Simulation summary

famatinite-type Ga0.75Al0.25As, +1.5% biaxial strain parallel to (100); GGA-PBEsol; lowest optical phonon at the zone centre (negative if imaginary) 76.04 cm⁻¹
WCrCN (I-4m2, #119); PET-OMat-S (machine-learned potential); volume 9.7 Å³/atom
RbGaH4 (I-4m2); LDA; calculated band gap 3.60 eV
ordered PtPdGe0.5Si1.5 (Pm, #6); LDA; lattice constant a 5.566 Å; lattice constant b 3.559 Å; lattice constant c 5.967 Å; density 10.68 g/cm³; mean distance to the nearest neighbour 2.417 Å; β of the conventional cell 90.22 °
ordered Ge0.25Si0.75O2 (C2, #5), uniaxial strain ε = -1% along [001]; PET-OMAD-S (machine-learned potential); volume 14.6 Å³/atom
Lu2Ge2O5 (P-3m1, #164); rVV10; calculated band gap 0.81 eV
MgO (P63mc, #186), at the lattice parameters of ZnO; SevenNet-l3i5 (machine-learned potential); shear modulus (Hill average) 47.52 GPa; Young's modulus (Hill average) 124.9 GPa; elastic constant C11 181.6 GPa; elastic constant C12 92.52 GPa; elastic constant C13 66.37 GPa; elastic constant C33 195.6 GPa [measured: unstrained MgO (Fm-3m): Young's modulus = 310 GPa (ceramic, typical value); unstrained MgO (periclase (rocksalt), Fm-3m): shear modulus = 130.2 GPa (298 K, adiabatic)]
ordered WSe0.5Te1.5 (Pm, #6), uniaxial strain ε = -1.5% along [010]; LDA; density of states within about 0.4 eV of the Fermi level 0.278 states/eV per atom
ordered ZnS0.8Se0.2 (R3m, #160); r2SCAN+D4; electron effective mass 0.18 m_e
HfSSe (C2/m), +3.6% shear strain between [010] and [100]; PBE+D3(BJ); lowest optical phonon at the zone centre (negative if imaginary) 55.05 cm⁻¹
MgZn2O3 (P3m1, #156), -0.75% biaxial strain parallel to (0001); PET-OMat-S (machine-learned potential); energy relative to the unstrained cell 0.841 meV/atom; mean in-plane stress, positive in tension -1.475 GPa
TlInS2-III (P63/mmc); SevenNet-0 (machine-learned potential); volume 24.8 Å³/atom [measured: volume = 23.63 Å³/atom (diffraction)]
Ga2Al2GeO8 (Cm, #8); SevenNet-l3i5 (machine-learned potential) (remark: without LO-TO splitting); highest zone-center phonon 811 cm-1
InGaP2 (P3m1), -1.6% biaxial strain in the (0001) plane; HSE06@PBE; calculated smallest direct gap 1.304 eV [measured: unstrained Ga0.5In0.5P (alloy, F-43m): band gap = 1.9 eV (298 K, direct, random alloy (disordered Ga/In))]
Mn2AlBi3 (P-6m2, #187), external pressure of 9 GPa; GGA-PBEsol; magnetic moment 0.88 μB/atom
Si2CGe (P-4m2, #115); PET-OMAD-S (machine-learned potential); volume 15.0 Å³/atom